DFT results

Within PET-OMat-S (machine-learned potential), Hf2TiC3 (I4/mmm, #139) (remark: without LO-TO splitting) is found to have a highest-frequency Γ mode without LO–TO splitting of 700 1/cm. Within r²SCAN, Sn3Zn3As4 (P-42m, #111) is found to have a formation enthalpy of 0.2 eV atom⁻¹. MnP-type chromium phosphide (Pnma, #62) was studied in PBEsol, where its formation enthalpy equals -0.7 eV atom⁻¹. Experiment gives it a formation enthalpy of -106.7 kJ/mol (298 K, relative to red phosphorus). Within GW (G0W0 from PBE), ordered Sn0.125Si0.875 (P-43m, #215) (+1.5% [110] uniaxial strain, lateral dimensions fixed) is found to have a calculated bandgap energy of 0.6 eV. Li2IrReO6 (R3, #146) (under biaxial strain of -1% in the (0001) plane) was studied in SevenNet-0 (machine-learned potential), where its total energy per atom referenced to zero strain equals 1.134 meV per atom and its ⟨σ_∥⟩ (tension positive) equals -1.814 GPa. Within GFN1-xTB (tight binding), face-centered cubic platinum is found to have a second-order elastic constant C11 of 197.9 GPa, a second-order elastic constant C12 of 190.9 GPa and a second-order elastic constant C44 of -22.99 GPa. When Pt (Fm-3m) is measured, the C11 is 347 GPa (fcc), the C12 is 251 GPa (cubic, single crystal, 298 K) and the C44 is 76.5 GPa (single crystal, 300 K). zinc blende cadmium selenide (F-43m, #216) (under biaxial strain of +0.75% in the (111) plane) was studied in Stillinger-Weber (force field) (remark: without LO-TO splitting), where its highest-frequency Γ mode without LO–TO splitting equals 257 1/cm. When unstrained CdSe (zincblende, F-43m) is measured, the zone-centre TO phonon is 169 cm⁻¹ (300 K). Within PW91, InGaAlP3 (C222, #21) (remark: doubtful: it includes the strain energy of another functional's geometry) is found to have an energy relative to the ordered Imm2 structure of 0.693 meV per atom. Within RPBE, CaAl2TiO6 (I-42m, #121) is found to have a CBM effective mass of 1.42 m_0. ruthenium (Ru) (Fm-3m, #225) was studied in PBEsol, where its V/N equals 14 Å^3/atom. In experiments on Ru (P63/mmc), the volume is 13.55 Å³/atom (diffraction). NaBaF3 (Pm-3m) was studied in PET-MAD-S 1.6 (machine-learned potential) (remark: without LO-TO splitting), where its highest-frequency Γ mode without LO–TO splitting equals 491 1/cm. Within MACE-MPA-0 (machine-learned potential), cadmium sulphate (CdSO4) (F-43m, #216) (1.5 GPa) is found to have a V/N of 24 Å^3/atom. Experimentally, CdSO4 (Pmn21) at ambient pressure has a volume of 12.12 Å³/atom (diffraction).